Simulation summary

WC run on orthorhombic BiAuNa2 (space group Cmcm) finished: cell volume per atom = 26 Å3/atom
r2SCAN meta-GGA run on rhombohedral NiScO3 (space group R3c) finished: cell volume per atom = 10 Å3/atom
HSE06+D3 run on monoclinic C2H6Cd (space group P21/c) finished: cell volume per atom = 11 Å3/atom; vs expt.: volume 11.16 Å³/atom (150 K, diffraction)
r2SCAN+D3(BJ) run on C4H8N2O4 (space group C2/m) finished: cell volume per atom = 9 Å3/atom; vs expt.: volume 9.35 Å³/atom (diffraction)
DFT (PBEsol) run on trigonal Ga2Al2N3As (space group P3m1), uniaxially strained by -1.2% along [0001] finished: cell volume per atom = 13 Å3/atom
HISS run on orthorhombic PdPtNi4Mn2 (space group Pmmm), (001) biaxial strain, ε = +0.75% finished: cell volume per atom = 14 Å3/atom
DFT (PBEsol) run on orthorhombic CrZrHf2N4 (space group Pmmm) finished: cell volume per atom = 11 Å3/atom
PET-OMAD-S (machine-learned potential) run on rhombohedral Al2Ga2Sc3N7 (space group R3m) finished: cell volume per atom = 10 Å3/atom
r2SCAN meta-GGA run on orthorhombic CuFeNb3 (space group Fmmm), (001) biaxial strain, ε = -2.25% finished: cell volume per atom = 16 Å3/atom
PET-OMat-S (machine-learned potential) run on monoclinic Au2LuYBa2Te6 (space group C2/m) finished: cell volume per atom = 33 Å3/atom
r2SCAN meta-GGA run on tetragonal Rh4VHf3 (space group I4/mmm) (remark: doubtful) finished: cell volume per atom = 16 Å3/atom
DFT (PBEsol) run on monoclinic CuCsAs (space group C2/m) finished: cell volume per atom = 30 Å3/atom
PET-OMat-S (machine-learned potential) run on orthorhombic AgPS (space group Pnma), at 1.5 GPa finished: cell volume per atom = 21 Å3/atom
r2SCAN meta-GGA run on tetragonal Pt2YGe2 (space group P4/nmm), at 12 GPa finished: cell volume per atom = 17 Å3/atom
r2SCAN meta-GGA run on orthorhombic Cu3Y3CdMg2 (space group Amm2) finished: cell volume per atom = 21 Å3/atom
PET-OMat-S (machine-learned potential) run on tetragonal Ni3Mg2Ba (space group P4/mmm) finished: cell volume per atom = 18 Å3/atom
HSE06 hybrid DFT run on rhombohedral K5HBr4 (space group R-3m) finished: cell volume per atom = 34 Å3/atom
GFN1-xTB (tight binding) run on cubic titanium(IV) sulfide, (110) biaxial strain, ε = +1% finished: cell volume per atom = 19 Å3/atom; vs expt.: unstrained TiS2 (C2/m): volume 39.12 Å³/atom (diffraction)
BEEF-vdW run on hexagonal Mn2Ge (space group P63/mmc), treated as non-magnetic finished: cell volume per atom = 12 Å3/atom
DFT (PBEsol) run on rhombohedral CrBaF6 (space group R-3m), treated as non-magnetic finished: cell volume per atom = 14 Å3/atom; vs expt.: CrBaF6 (R-3m): volume 13.83 Å³/atom (diffraction)
AM05 run on trigonal Au2MgBaAs2 (space group P-3m1) finished: cell volume per atom = 22 Å3/atom
DFT (PBEsol) run on BaRu2Ga5 (space group Immm), -0.5% biaxial strain in the (001) plane finished: cell volume per atom = 19 Å3/atom
DFT (PBEsol) run on orthorhombic Al5Re3 (space group Cmmm) finished: cell volume per atom = 14 Å3/atom
DFT (PBEsol) run on hexagonal NbCsCl3 (space group P63/mmc) (remark: doubtful: the cells may be in different spin or electronic states, so their differences needn't come from the stated change) finished: cell volume per atom = 26 Å3/atom